Computed values

formula & symmetry & case & experiment & method & remark & result \\
\hline
HgSnSTe & P4/mmm & - & - & DFT-r2SCAN & - & heat of formation -0.1 eV atom⁻¹ \\
Ca2CrSbO5 & Ima2 & - & - & PBE+U & - & heat of formation -2.6 eV atom⁻¹ \\
RuAg & P4/mmm & - & - & revPBE & - & heat of formation 0.7 eV atom⁻¹ \\
Sr$_{2}$BiVO$_{6}$ & I4/m & - & - & HSEsol & - & computed smallest direct gap 1.768 eV \\
NbAs & I41md & -1.2% biaxial strain in the (001) plane & NbAs (I41md): highest zone-centre phonon = 268 cm⁻¹ (at room temperature, by Raman spectroscopy, on a single crystal) & DFT-PBE & without LO-TO splitting & top zone-centre optical mode 268 1/cm \\
K$_{2}$Tb$_{2}$Mn$_{2}$O$_{7}$ & P$\bar{3}$m1 & - & - & PBE+U & - & lattice parameter a 6.155 Å; unit-cell parameter c 8.401 Å \\
TaNbP2 & Imm2 & +0.8% biaxial strain in the (001) plane & - & DFT-PBEsol & - & atomic volume 16 Å3/atom \\
cubic barium ruthenate & - & +2% uniaxial deformation along [111], cell otherwise fixed & unstrained BaRuO3 (3C cubic perovskite, Pm-3m): saturation moment per atom = 0.16 μB & DFT-PBEsol & doubtful & total magnetic moment per atom 0.3 μB/atom \\
Cu$_{2}$Cr$_{3}$SbO$_{8}$ & R$\bar{3}$m & - & - & PBE+U & - & largest on-site spin moment 3.020 μ_B \\
Ru$_{6}$Ir & P$\bar{3}$m1 & at 1.5 GPa & - & DFT (LDA) & - & N(E) within ~0.4 eV of E$_{F}$ 0.815 states/eV per atom \\
InGaAl2N4 & P-42m & +1% biaxial strain in the (001) plane & - & GW (G₀W₀@PBE) & - & computed smallest direct gap 3.039 eV \\
wurtzite zinc oxide & - & (11$\bar{2}$0)-plane biaxial strain: -1.5% & unstrained ZnO (P63mc): volume = 11.90 Å³/atom (298 K, diffraction) & rigid-ion Morse (force field) & - & atomic volume 12 Å3/atom \\
InB$_{2}$As$_{2}$P & P3m1 & - & - & PET-OMat-S (machine-learned potential) & - & heat of formation 0.0 eV atom⁻¹ \\
vanadium disulfide (VS$_{2}$) & - & 2D slab, in-plane strain: +3%, biaxial & - & PBE+U & - & largest on-site spin moment 1.131 μ_B \\
WVSi4 & Cmmm & - & - & PET-OMAD-S (machine-learned potential) & without LO-TO splitting & top zone-centre optical mode 422 1/cm \\
ScIn$_{2}$AlN$_{4}$ & Cm & - & - & DFT-PBE & doubtful & hole effective mass (harmonic mean over directions) 1.227 m0 \\
HfSnS$_{4}$ & Pc & lattice fixed to that of HfTiS$_{4}$ & - & DFT-PBEsol & - & computed band gap 0.2 eV \\
rutile (titanium dioxide) & - & under uniaxial strain of -1% in the [001] direction & unstrained TiO2 (P42/mnm): volume = 10.41 Å³/atom (diffraction) & DFT (LDA) & - & atomic volume 10 Å3/atom \\
MgZr$_{2}$O$_{5}$ & Cmcm & biaxially strained by +1.5% in the (001) plane, cell otherwise fixed & - & DFT-PBEsol & doubtful & hole effective mass (harmonic mean over directions) 1.087 m0 \\
Li$_{4}$V$_{5}$O$_{12}$ & P$\bar{3}$ & - & - & DFT-r2SCAN & - & largest on-site spin moment 1.730 μ_B \\
SnGeBi$_{4}$Se$_{8}$ & - & 2D slab & - & DFT (LDA) & - & ionization potential 5.5 eV \\
InGa$_{3}$N$_{3}$Sb & Pmm2 & - & - & DFT-PBE & - & heat of formation -0.1 eV atom⁻¹ \\
AlPt & R$\bar{3}$m & lattice fixed to that of NiPt & - & DFT-PBE & - & N(E) within ~0.2 eV of E$_{F}$ 0.340 states/eV per atom; average electron speed at the Fermi level 7.933 10⁵ m/s \\
GeSi$_{5}$N$_{8}$ & I$\bar{4}$ & (100)-plane biaxial strain: +4.5% & - & optB88-vdW & - & computed smallest direct gap 3.403 eV \\
aluminum (Al) & Cmcm & - & Al (Fm-3m): volume = 16.60 Å³/atom (diffraction) & DFT-PBE & - & atomic volume 18 Å3/atom \\
Hf4C3N & R-3m & - & - & DFT-PBE & - & N(E) within ~0.2 eV of E$_{F}$ 0.146 states/eV per atom \\
TiTa$_{3}$NbC$_{5}$ & Imm2 & under uniaxial strain of +0.75% in the [001] direction & - & DFT-PBE & - & N(E) within ~0.2 eV of E$_{F}$ 0.314 states/eV per atom; strain energy per atom 0.906 meV atom⁻¹; tension-positive uniaxial stress 3.599 GPa \\
Hf3ZrN4 & Pm-3m & - & - & MACE-MPA-0 (machine-learned potential) & without LO-TO splitting & top zone-centre optical mode 476 1/cm \\
vanadium diselenide (VSe$_{2}$) & P$\bar{3}$m1 & shear strain of +4.5% between the [11$\bar{2}$0] and [1$\bar{1}$00] directions & - & PBE+D3(BJ) & - & total magnetic moment per atom 0.0 μB/atom \\
nickel(II) iodide (NiI$_{2}$) & - & 2D slab & - & DFT-PBEsol & - & total magnetic moment per atom 0.7 μB/atom \\
SnPb$_{3}$Si & R3m & - & - & DFT (LDA) & - & atomic volume 34 Å3/atom \\
Mg$_{4}$CdZnAs$_{4}$ & Pm & - & - & MACE-MPA-0 (machine-learned potential) & - & bulk modulus K 45 GPa \\